DFT results

formula	space group	case	theory	remark	result	experimental value
purple plague	-	(311) thin film, about 13 Å thick, with Ga for the outermost Al	HSE06	-	density of states within about 0.2 eV of the Fermi level 0.372 states/eV per atom	-
Pb2TiNbO6	No. 123	-	HSE06	-	calculated band gap 0.00 eV	-
RbCrF6	No. 148	-	BLYP	-	largest spin moment on one atom 0.918 μB	-
digallium pentatelluride	No. 87	-	PBE0	-	calculated widest gap near the Fermi level 2.262 eV; calculated gap between filled and empty levels 2.262 eV	Ga2Te5 (I4/m): smallest direct gap 1.36 eV (film, optical absorption corrected for scattering)
In4Al2P2Sb3As	No. 6	-	GGA-PBEsol	-	volume 28.1 Å³ per atom	-
La2AgSn2	P4/mbm	(100) surface, 15.2 Å film	HSE06	doubtful: it includes the strain energy of another functional's geometry	surface energy 0.94 J/m²	-
Fe5Si	P4/mmm	(110) surface, 7.9 Å film	HSE06	-	net moment 2.32 μB per atom	-
Ti6CO2	No. 162	-	r²SCAN	-	density of states within about 0.4 eV of the Fermi level 0.746 states/eV per atom	-
Zr2MoN3	No. 12	-	MACE-MPA-0 (machine-learned potential)	-	lowest optical phonon at the zone centre (negative if imaginary) 76.68 cm⁻¹	-
Fe13Ga9	No. 12	point defect V_Fe× (site 4 of 6), 44-atom cell, Fe-rich	MACE-MPA-0 (machine-learned potential)	-	defect formation energy 0.98 eV	-
SnSb4Se7	P-3m1	Bi substituting for Sn, 1 in 4	BEEF-vdW	-	calculated widest gap near the Fermi level 0.276 eV; calculated gap between filled and empty levels 0.000 eV	-
NbWMo2	No. 225	point defect Mo_W×, 32-atom cell	HSE06	-	density of states within about 0.4 eV of the Fermi level 0.391 states/eV per atom	-
Ba6Mg6AsP5H6	No. 157	-	PET-MAD-S 1.6 (machine-learned potential)	-	shear modulus (Hill average) 26.61 GPa; Young's modulus (Hill average) 65.48 GPa; highest zone-centre vibration of the computed cell 1150 cm⁻¹; energy of mixing from BaMgAsH and BaMgPH in the P3m1 structure 0.267 meV/atom; Poisson's ratio (Hill average) 0.230; longitudinal speed of sound in a polycrystal 4.438 km/s	-
LaNb2Fe9	C2/m	Hf substituting for Nb, 1 in 6	MACE-MPA-0 (machine-learned potential)	-	substitution energy -0.80 eV	-
Ca2Ir3ZnGa4	No. 115	point defect Cd_Ga (site 2 of 3), 1 in 16	HSE06	-	substitution energy 1.45 eV	-
HgZn4SeS3Te	Pm	-	GGA-PBEsol	-	density 5.633 g/cm³; mean distance to the nearest neighbour 2.402 Å; lattice constant a 6.853 Å; lattice constant b 3.959 Å; lattice constant c 16.77 Å; β of the conventional cell 97.80 °	-
CoNiInSb (100) surface	No. 4	14.6 Å film	HSE06	-	density of states within about 0.2 eV of the Fermi level 0.352 states/eV per atom	-
Ca3Mg4La (110) surface	No. 123	13.8 Å film	r²SCAN	doubtful	density of states within about 0.2 eV of the Fermi level 1.006 states/eV per atom	-
SrTiSi2O7	Cmcm	-	PBEsol+DMFT	-	largest lasting moment of a d shell in the paramagnet 0.000 μB; largest instantaneous moment of a d shell 1.205 μB	-
Mg6La2Ge3 (10-10) surface	No. 189	14.2 Å film	HSE06	-	calculated band gap 0.00 eV	-
LaGaSbBi	No. 20	-	GGA-PBEsol	-	energy of formation -0.67 eV per atom	-
MgIr2	No. 194	point defect Mg_Ir× (6-fold site), 36-atom cell	r²SCAN	-	mean outward shift of the defect site's first shell of neighbours 0.034 Å; largest shift of a host atom 0.060 Å	-
BiNbO4	P-1	Be substituting for Bi (6-fold site), 1 in 4	GGA-PBEsol	-	lattice constant a 5.359 Å; lattice constant b 7.607 Å; lattice constant c 7.859 Å; mean distance from the doped site to its 6 nearest neighbours 2.296 Å; change in volume per atom -2.628 %	-
Nb4NiGa	No. 124	-	HSEsol	-	density of states within about 0.4 eV of the Fermi level 0.573 states/eV per atom	-